{"compound": "Zr4GeSi", "space_group": "I422", "method": "r²SCAN+D3(BJ)-ATM", "formation energy [eV/atom]": -0.8}
{"compound": "AlB4As5", "space_group": "R3m, no. 160", "method": "HSE", "formation energy [eV/atom]": -0.1}
{"compound": "PbGe3Si8", "space_group": "P3m1, no. 156", "method": "r²SCAN", "formation energy [eV/atom]": 0.1}
{"compound": "MnPbO3", "space_group": "R-3, no. 148", "method": "optB88-vdW", "remark": "doubtful: it includes the strain energy of another functional's geometry", "formation energy [eV/atom]": -1.7}
{"compound": "MgHfRuRh", "space_group": "F-43m, no. 216", "method": "PET-MAD-S 1.6 (machine-learned potential)", "formation energy [eV/atom]": -0.7}
{"compound": "Pb2ZnO2BrCl", "space_group": "Cm, no. 8", "method": "rVV10", "formation energy [eV/atom]": -1.4}
{"compound": "Ca3Al", "space_group": "P-6m2, no. 187", "method": "MACE-MPA-0 (machine-learned potential)", "formation energy [eV/atom]": 0.0}
{"compound": "L12 PdAu3", "method": "r²SCAN", "formation energy [eV/atom]": -0.1, "measured": "PdAu3 (alloy, Fm-3m): formation enthalpy = -32 kJ/mol (298 K, direct reaction calorimetry)"}